First-principles data

crystal; symmetry; system; functional; remark; result; lab value
rhombohedral SrAg₄Sb₂; R-3m, #166; -; r²SCAN; -; volume 24 Å³ per atom; volume = 23.19 Å³/atom (295 K, diffraction)
KLaO2; R-3m; at 2.5 GPa; PET-MAD-S 1.6 (machine-learned potential); -; "mean lattice thermal conductivity at 300 K 6.316 W/(m K); lattice thermal conductivity across the c axis at 300 K 7.754 W/(m K); lattice thermal conductivity along the c axis at 300 K 3.440 W/(m K); mean lattice thermal conductivity at 300 K with a single isotope of each element 6.341 W/(m K)"; -
Si6C3SnGe2; Fmm2; -; DFT-LDA; doubtful: it includes the strain energy of another functional's geometry; energy of mixing from Si2CSn and Si2CGe in the Fmm2 structure -1.467 meV/atom; -
Ag2AsS3; Imm2; -; optB88-vdW; without LO-TO splitting; top optical phonon 341 cm⁻¹; -